DFT results

Task: estimate the CHGNet 0.3.0 (machine-learned potential) result for orthorhombic calcium hydride.
Answer: atomic volume 11.8 Å^3/atom
As measured, it has a volume of 12.23 Å³/atom (293 K, diffraction).

Q: What does PBE give for ZrTa3Si2 in Pmc2_1 (under biaxial strain of +1.5% in the (001) plane)?
A: The longest Zr–X distance (X = first-shell neighbor) is 3.433 Å and the relative change in the (001) interplanar spacing is -1.159 %.

Q: What does GW (G₀W₀@PBEsol) give for CdZnSeTe in P3m1 (under uniaxial strain of -4.5% in the [1-100] direction)?
A: The theoretical min. direct gap is 1.079 eV.

Q: What does PBE give for a sheet of Ge2SSe (+1.5% biaxial strain in its plane) (remark: without LO-TO splitting)?
A: The top zone-centre optical mode is 307 cm^-1.

Q: What does PBEsol give for MgZnSn2O6 in R3?
A: The Debye temperature from elastic constants is 478.6 K.

Q: What does PBE give for Li2TaNbO6 in C2 (under uniaxial strain of +1% in the [010] direction)?
A: The lattice constant a is 5.082 Å, the unit-cell edge length b is 9.820 Å, the lattice constant c is 5.145 Å, the theoretical density is 5.039 g/cm^3, the average nearest-neighbor distance is 1.982 Å and the shortest Nb–neighbor distance in the first coordination shell is 1.954 Å.

Task: estimate the r²SCAN+rVV10 result for silicon carbide (SiC) in P-6m2 (uniaxial strain ∥ [1-100]: +2%, transverse dimensions constant).
Answer: electron effective mass m* 0.41 m_e
When unstrained SiC (6H, P63mc) is measured, the electron mass is 0.61 m_e.

Q: What does rev-vdW-DF2 give for GaB7N8 in Imm2 (at 1 GPa)?
A: The hole effective mass mh* harmonically averaged over directions is 0.809 m_e.

Task: estimate the PBEsol result for BAs in Fm-3m.
Answer: atomic volume 12.0 Å^3/atom
In experiments on BAs (F-43m), the volume is 13.63 Å³/atom (diffraction).

Q: What does HSE06@PBE give for Ga5AlP4As2 in Cm?
A: The theoretical band gap is 2.11 eV.

Q: What does PBEsol give for GaAl6As5Sb2 in R3m (under biaxial strain of -0.8% in the (0001) plane) (remark: doubtful: the gap is so narrow that the bands may be crossed or inverted)?
A: The theoretical min. direct gap is 0.143 eV.

Task: estimate the PBE result for rutile magnesium fluoride.
Answer: theoretical density 3.038 g/cm^3, average nearest-neighbor distance 2.015 Å, lattice constant a 4.694 Å, lattice constant c 3.090 Å and Mg-site bond length averaged over the 6 nearest neighbours 2.020 Å
Experiment gives it a density of 3.14 g/cm³ (293 K) and a = 4.62 Å (tP6).